First-principles data

tetragonal Fe₅Si (1 1 0) (P4/mmm, tetragonal), thickness t = 7.9 Å; DFT-r2SCAN; mean nearest-neighbor separation 2.424 Å; film thickness (nucleus to nucleus) 6.703 Å; shortest nearest-neighbor distance 2.403 Å
niobium trisulphide-I (P1̄, triclinic), Bi_Nb defect (site 1 of 2), substituted fraction x = 1/8; HSEsol; computed largest gap near EF 0.953 eV; computed ε(lowest unoccupied) − ε(highest occupied) 0.953 eV [observed: undoped NbS3 (P-1): band gap 1.0 eV (photoconduction edge)]